DFT results

1. HgCu2GeS2Te2 (space group No. 42): GGA-PBEsol average volume per atom 23.5 Å³ per atom
2. RuSr2H6 (space group No. 225), +3% (001) biaxial strain, out-of-plane dimension fixed: r²SCAN+D3(BJ)-ATM softest optical mode frequency at q = 0 (negative if unstable) 124.1 cm⁻¹, average ε_∞ 3.935, long-wavelength refractive index n_∞ averaged over polarisation directions 1.984, linear birefringence (e-ray index minus o-ray index) -0.008
3. MoCs2Cl4Br2 (space group No. 139): GGA-PBEsol B_0 12 GPa
4. molybdenum diselenide (MoSe2) (space group No. 205): SevenNet-l3i5 (machine-learned potential) ΔE_f -0.24 eV per atom [measured: MoSe2 (P63/mmc): formation enthalpy -234.2 kJ/mol (powder, 298.15 K, fluorine-combustion calorimetry)]
5. Ga2ZnMgSr (space group No. 119), +1.5% (110) biaxial strain, out-of-plane dimension fixed: r²SCAN+SOC average DOS within approximately ±0.2 eV of the Fermi level 0.413 states/eV per atom, ΔE vs. the undeformed cell 3.639 meV per atom, average in-plane stress (tensile positive) 1.710 GPa
6. Ba4Si2Se3S5 (space group No. 1): HSE06 calculated bandgap energy 3.53 eV
7. Pt3MoMg2 (space group No. 123): GGA-PBEsol ΔE_f -0.63 eV per atom
8. CdZn3O4 (space group R-3m): HSE06 calculated bandgap energy 1.98 eV [measured: CdZn3O4 (alloy, P63mc): band gap 2.46 eV (film, near-band-edge luminescence)]
9. SnCu4SiS6 (space group No. 8), under biaxial strain of -1.2% in the (001) plane: PET-OMat-S (machine-learned potential) ΔE vs. the undeformed cell 2.173 meV per atom, average in-plane stress (tensile positive) -1.563 GPa
10. iron monoboride (FeB) (space group No. 63), +2.4% (001) biaxial strain, out-of-plane dimension fixed: HSE06 (remark: doubtful: the cells may be in different spin or electronic states, so their differences needn't come from the stated change) softest optical mode frequency at q = 0 (negative if unstable) 124.2 cm⁻¹
11. Ni2GeO4 (space group Fd-3m), at 12 GPa: MS-B86bl net magnetization 0.57 Bohr magnetons per atom
12. Pb2BaO3 (space group No. 71): LDA (remark: without LO-TO splitting) highest-frequency Γ mode without LO–TO splitting 320 cm⁻¹
13. hexagonal vanadium diboride, strained +4.5% in shear between [0001] and [1-100]: HSE06 average DOS within approximately ±0.2 eV of the Fermi level 0.300 states/eV per atom, ⟨v_F⟩ 6.231 10⁵ m/s, ΔE vs. the undeformed cell 12.39 meV per atom, τ 11.50 GPa
14. Cd2Zn3S3Se2 (space group R3m): r²SCAN+D3(BJ) calculated lowest direct bandgap 1.273 eV
15. In2La4O (space group No. 139): HSE03 average volume per atom 30.3 Å³ per atom
16. Sb4SeTe5 (space group No. 12): HSEsol calculated bandgap energy 0.25 eV